Computed values

When ZrTaO4 (P21/c) is calculated with HSE06, the theoretical min. direct gap is 1.07 eV, the crystallographic density D_x is 7.55 g/cm³ and the E_compound − E_competing phases is 119 meV/atom.
We ran HSE06 on orthorhombic Dy₂Se₂S (#71) (remark: 4f levels left out) and found that its theoretical min. direct gap is 2.28 eV and its theoretical band gap with SOC is 1.67 eV.
When monoclinic Sn₂(PO₄)₂(SO₄) (#9) is calculated with r²SCANh, the theoretical min. direct gap is 5.18 eV, the crystallographic density D_x is 3.69 g/cm³ and the E_compound − E_competing phases is -6 meV/atom.
When trigonal CsAs₃O₈ (#147) is calculated with HSE06, the theoretical min. direct gap is 4.88 eV, the theoretical band gap with SOC is 4.71 eV, the crystallographic density D_x is 4.17 g/cm³ and the E_compound − E_competing phases is 24 meV/atom.
When Sr2SiO3Cl2 (I4/m) is calculated with HSE06, the theoretical min. direct gap is 6.69 eV.
Experiment gives Cd0.8Zn0.2Te (alloy, F-43m) a band gap of 1.57 eV (300 K, optical transmission cut-on). We ran HSE06 on rhombohedral ordered Cd₀.₈Zn₀.₂Te (#160) and found that its theoretical min. direct gap is 1.53 eV.
When Ruddlesden–Popper SrNd₂Al₂O₇ is calculated with HSE06 (remark: 4f levels left out), the theoretical min. direct gap is 5.11 eV.
We ran HSE06 on monoclinic AgBi₂Se₃Cl (#11) and found that its theoretical min. direct gap is 1.65 eV.
When monoclinic HfGe₂O₆ (#15) is calculated with HSE06, the theoretical min. direct gap is 6.00 eV, the theoretical band gap with SOC is 5.99 eV, the crystallographic density D_x is 5.48 g/cm³ and the E_compound − E_competing phases is 25 meV/atom.
When tetragonal CaB₂C₂ (#140) is calculated with HSE06, the theoretical min. direct gap is 1.69 eV.
We ran HSE06 on Ti8O13 (R-3) and found that its theoretical min. direct gap is 0.64 eV.
When orthorhombic SrCaGa₄O₈ (#44) is calculated with HSE06, the theoretical min. direct gap is 4.76 eV.
In the lab, In0.25Ga0.75N (alloy, wurtzite, P63mc) shows a band gap of 2.71 eV (film, spectroscopic ellipsometry). In the lab, InGa3N4 (alloy, P63mc) shows a band gap of 2.55 eV (film, 105 nm, 295 K, optical transmission). We ran HSE06 on InGa3N4 (Cm) and found that its theoretical min. direct gap is 2.18 eV and its theoretical band gap with SOC is 2.18 eV.
Experiment gives LiAlSe2 (Pna21) a band gap of 3.6 eV (powder, optical band gap). When tetragonal LiAlSe₂ (lithium aluminum selenide) (#122) is calculated with HSE06, the theoretical min. direct gap is 3.97 eV and the theoretical band gap with SOC is 3.87 eV.
When Ge5Te4Se (I4/mmm) is calculated with HSE06, the theoretical min. direct gap is 0.36 eV.
When monoclinic Bi₃AsS₃ (#11) is calculated with HSE06, the theoretical min. direct gap is 0.70 eV.
When double perovskite LiSm₂OsO₆ is calculated with HSE06 (remark: 4f levels left out), the theoretical min. direct gap is 2.42 eV and the theoretical band gap with SOC is 2.30 eV.
When rhombohedral CaMnSe₂ (#166) is calculated with HSE06, the theoretical min. direct gap is 2.92 eV.
We ran HSE06 on cotunnite-type thorium disulfide and found that its theoretical min. direct gap is 1.68 eV.
As measured, Co(SCN)2 (C2/m) has a band gap of 3.2 eV (powder, diffuse reflectance). We ran HSE06 on monoclinic Co(SCN)₂ (cobalt thiocyanate) (#12) and found that its theoretical min. direct gap is 3.13 eV.
We ran HSE06 on Cu2ZnGeTe2S2 (P1) and found that its theoretical min. direct gap is 1.34 eV, its crystallographic density D_x is 5.30 g/cm³ and its E_compound − E_competing phases is 43 meV/atom.
We ran HSE06 on CaV3O5 (Cmcm) and found that its theoretical min. direct gap is 0.86 eV.
Experimentally, Ca3GaAs3 (Pnma) has a density of 4.02 g/cm³ (orthorhombic, calculated from X-ray cell). We ran r²SCANh on orthorhombic Ca₃GaAs₃ (#62) and found that its theoretical min. direct gap is 1.18 eV, its theoretical band gap with SOC is 1.12 eV, its crystallographic density D_x is 4.01 g/cm³ and its E_compound − E_competing phases is -37 meV/atom.
We ran HSE06 on GaTeCl (Pnnm) and found that its theoretical min. direct gap is 2.97 eV.
We ran HSE06 on SrCl2·6H2O (P321) and found that its theoretical min. direct gap is 6.51 eV.
When orthorhombic Y₂TeS₂ (#71) is calculated with HSE06+D3, the theoretical min. direct gap is 2.79 eV, the crystallographic density D_x is 4.27 g/cm³ and the E_compound − E_competing phases is 80 meV/atom.
When trigonal AlGeO₃ (#162) is calculated with HSEsol, the theoretical min. direct gap is 5.18 eV, the crystallographic density D_x is 4.29 g/cm³ and the E_compound − E_competing phases is 20 meV/atom.
We ran HSE06 on cubic ordered CaTe₀.₂₅S₀.₇₅ (#221) and found that its theoretical min. direct gap is 3.03 eV, its theoretical band gap with SOC is 2.87 eV, its crystallographic density D_x is 3.11 g/cm³ and its E_compound − E_competing phases is 99 meV/atom.
We ran HSE06 on Hg2ZnS3 (Cc) and found that its theoretical min. direct gap is 1.16 eV, its theoretical band gap with SOC is 1.15 eV, its crystallographic density D_x is 6.57 g/cm³ and its E_compound − E_competing phases is 9 meV/atom.
Measurements on InP (F-43m) find a band gap of 1.35 eV (300 K) and a density of 4.78 g/cm³ (zincblende). When zinc-blende InP (F-43m) is calculated with HSE06, the theoretical min. direct gap is 1.36 eV, the crystallographic density D_x is 4.70 g/cm³ and the E_compound − E_competing phases is -260 meV/atom.
We ran HSE06 on tetragonal GaSiO₃ (#88) and found that its theoretical min. direct gap is 4.44 eV.